{"compound": "trigonal ZnGe3C2", "space_group": "P3m1", "method": "PET-MAD-S 1.6 (machine-learned potential)", "remark": "without LO-TO splitting", "highest optical phonon frequency at Γ [1/cm]": 644}
{"compound": "cubic ZnNaRb2F6", "space_group": "Fm-3m", "method": "r2SCAN", "remark": "without LO-TO splitting", "highest optical phonon frequency at Γ [1/cm]": 453}
{"compound": "tetragonal AlRu4Ti5", "space_group": "P4/mmm", "method": "HSE06", "remark": "without LO-TO splitting", "highest optical phonon frequency at Γ [1/cm]": 387}
{"compound": "tetragonal CdMgLi2Sb2", "space_group": "P-4m2", "method": "r2SCAN", "remark": "without LO-TO splitting", "highest optical phonon frequency at Γ [1/cm]": 327}
{"compound": "monoclinic In3BN2As2", "space_group": "Cm", "method": "SevenNet-l3i5 (machine-learned potential)", "remark": "without LO-TO splitting", "highest optical phonon frequency at Γ [1/cm]": 991}
{"compound": "Zr2RhNiCu2In2", "space_group": "P-4m2", "method": "PET-OMat-S (machine-learned potential)", "remark": "without LO-TO splitting", "highest optical phonon frequency at Γ [1/cm]": 201}
{"compound": "trigonal Al2GaInN4", "space_group": "P3m1", "method": "PBEsol", "remark": "without LO-TO splitting", "highest optical phonon frequency at Γ [1/cm]": 761}
{"compound": "tetragonal Hg4SSeTe2", "space_group": "I-4", "method": "Stillinger-Weber (force field)", "remark": "without LO-TO splitting", "highest optical phonon frequency at Γ [1/cm]": 326}
{"compound": "rhombohedral COS", "space_group": "R3m", "system": "4.5 GPa", "method": "rVV10", "remark": "without LO-TO splitting", "highest optical phonon frequency at Γ [1/cm]": 1958, "experimental value": "COS (R3m): highest zone-centre phonon 2004 cm⁻¹ (film, 65 K, infrared transmission at normal incidence)"}
{"compound": "hexagonal Al3Co2W3", "space_group": "P-62m", "method": "PET-OMat-S (machine-learned potential)", "remark": "without LO-TO splitting", "highest optical phonon frequency at Γ [1/cm]": 351}
{"compound": "trigonal HgCdSSe", "space_group": "P3m1", "system": "(0001) biaxial strain, ε = -1.6%", "method": "Stillinger-Weber (force field)", "remark": "without LO-TO splitting", "highest optical phonon frequency at Γ [1/cm]": 363}
{"compound": "TiRuCoAl", "space_group": "Pmmm", "method": "PET-OMat-S (machine-learned potential)", "remark": "without LO-TO splitting", "highest optical phonon frequency at Γ [1/cm]": 375}
{"compound": "NbW8", "space_group": "I4/mmm", "method": "GFN1-xTB (tight binding)", "remark": "without LO-TO splitting", "highest optical phonon frequency at Γ [1/cm]": 239}
{"compound": "orthorhombic CdIr2Nd", "space_group": "Pmma", "method": "MACE-MPA-0 (machine-learned potential)", "remark": "without LO-TO splitting", "highest optical phonon frequency at Γ [1/cm]": 166}
{"compound": "orthorhombic SnMnPAs", "space_group": "I212121", "method": "PET-OMat-S (machine-learned potential)", "remark": "not the ground state; doubtful: it relaxed to a cell whose proportions differ from the given one's by over 8%; without LO-TO splitting", "highest optical phonon frequency at Γ [1/cm]": 297}
{"compound": "triclinic C10H12O8", "space_group": "P-1", "system": "1.5 GPa", "method": "r2SCAN+D3(BJ)", "remark": "without LO-TO splitting", "highest optical phonon frequency at Γ [1/cm]": 3230}